Simulation summary

RbLi2SbBr6 (R-3) by HSE -> formation enthalpy -1.37 eV per atom
Pt4Se3S (I-42m) by HISS -> calculated energy gap 1.91 eV
Ca3SiO (No. 74), under biaxial strain of -1% in the (001) plane by SCAN0 -> calculated minimum direct band gap 1.240 eV; vs expt.: unstrained Ca3SiO (Imma): band gap = 0.87 eV (powder, diffuse reflectance)
Zn2HfSnO6 (R3) by GGA-PBEsol -> average electron effective mass 0.29 m_e
ZnBeTe2 (No. 31) by GGA-PBEsol -> lowest zone-centre optic mode frequency (negative when imaginary) 51.89 cm-1, mean clamped-ion dielectric constant 8.262, zero-frequency electronic refractive index (directional average) 2.874
dicalcium diphosphate (No. 12) by HSE -> lattice parameter a 6.881 Å, unit-cell parameter b 9.149 Å, lattice constant c 4.675 Å, mass density 2.920 g cm⁻³, average nearest-neighbour interatomic distance 1.672 Å, cell angle beta (conventional cell) 100.9 °; vs expt.: Ca2P2O7 (α, P21/c): density = 2.947 g/cm³ (295.65 K)
TiNbRu3Al (Amm2) by GGA-PBEsol -> compression modulus 240 GPa
TaTiGe2 (No. 47) by AM05 -> density of states within about 0.2 eV of the Fermi energy 0.557 states/eV per atom, Fermi velocity averaged over the Fermi surface 5.033 10⁵ m/s
α-stannous sulfide (No. 62), under biaxial strain of -2.25% in the (001) plane by CAM-B3LYP -> calculated energy gap 3.78 eV; vs expt.: unstrained SnS (Pnma): band gap = 1.1 eV
Al3BP4 (No. 38) by PET-MAD-S 1.6 (machine-learned potential) -> formation enthalpy -0.47 eV per atom
Ga3BSb4 (R3m) by r²SCAN -> formation enthalpy 0.03 eV per atom
Ti4Ni3 (P6/mmm) by GGA-PBEsol -> resistivity ρ at 300 K 36.6 micro-ohm cm
Al2PtRh (No. 65) by r²SCAN -> formation enthalpy -1.07 eV per atom
ZnRuTi2 (No. 123), -2% uniaxial deformation along [001] by r²SCAN -> mean strain normal to the load axis 0.621 %
Cu3YP2 (No. 164) by r²SCAN -> density of states within about 0.2 eV of the Fermi energy 0.064 states/eV per atom
Ta4AlC2As (P-6m2) by MACE-MPA-0 (machine-learned potential) -> lowest zone-centre optic mode frequency (negative when imaginary) 56.96 cm-1
Ca2Au2AsBi (P3m1) by HSE -> calculated energy gap 0.00 eV
w-boron nitride, under biaxial strain of +1% in the (11-20) plane by non-SCC DFTB (tight binding) -> average volume per atom 6.5 A^3/atom; vs expt.: unstrained BN (F-43m): volume = 5.91 Å³/atom (diffraction)
CuRh5 (No. 123) by HSE -> calculated energy gap 0.00 eV
SnAgPdHf (No. 216) by HSE -> calculated energy gap 0.00 eV
PtIrGe (No. 216) by HSE -> average volume per atom 15.8 A^3/atom
PSeCl (No. 160) by PET-OMAD-S+D3(BJ) (machine-learned potential) -> elastic modulus C44 12.47 GPa, Poisson's ratio νH in the Hill approximation 0.271
L11 PtCu (R-3m) by GGA-PBEsol -> average volume per atom 13.4 A^3/atom
Ba4Se2BrCl3 (No. 8), using the Sr4Se2BrCl3 cell parameters by r²SCAN -> lowest zone-centre optic mode frequency (negative when imaginary) 33.65 cm-1, mean clamped-ion dielectric constant 3.797, zero-frequency electronic refractive index (directional average) 1.949